DFT results

formula; space group; measured; functional; remark; V/N [Å³/atom]
monoclinic Ti2GeO6; C2; -; rigid-ion Morse (force field); doubtful; 18.5
K; Im-3m; volume = 71.77 Å³/atom (66 K, diffraction); MACE-MPA-0 (machine-learned potential); -; 74.8